Ge3Si8C (space group Cm) by DFT (PBEsol) -> density of states N(E) averaged over approximately E_F ± 0.4 eV 0.089 states/eV per atom
ordered Si0.5Sn0.5 (space group P63mc) by DFT (PBEsol) -> density 4.540 g/cm^3, ⟨d_NN⟩ 2.590 Å, lattice parameter a 4.233 Å, c-axis lattice parameter 20.76 Å, average nearest-neighbor distance at the 4-coordinate Sn site 2.593 Å
KLaHf2O6 (space group Pmm2) by DFT (PBEsol) (remark: doubtful) -> directional harmonic mean hole mass ⟨1/m_h*⟩⁻¹ 1.886 m_0
In3PAs2 (space group C2221) by r2SCAN meta-GGA -> V/N 28 A^3/atom
V2W3N5 (space group P-6m2) by r2SCAN meta-GGA -> density of states N(E) averaged over approximately E_F ± 0.2 eV 0.372 states/eV per atom
ZB GaAs, -1% biaxial strain in the (110) plane by GLLB-SC -> theoretical band gap 1.1 eV; vs experiment: unstrained GaAs (F-43m): band gap 1.4 eV (300 K)
elpasolite (K2NaAlF6) by r2SCAN meta-GGA -> V/N 13 A^3/atom; vs experiment: volume 13.36 Å³/atom (diffraction)
Zn3SiO5 (space group P4/nmm), +1% biaxial strain in the (001) plane by DFT (PBE) -> V/N 11 A^3/atom